crystal & symmetry & observed & theory & average volume per atom [Å^3/atom] \\
\hline
Pb4Sb6S13 & C2/m & Pb4Sb6S13 (P1): volume 25.01 Å³/atom (diffraction) & r²SCAN+rVV10 & 24.7 \\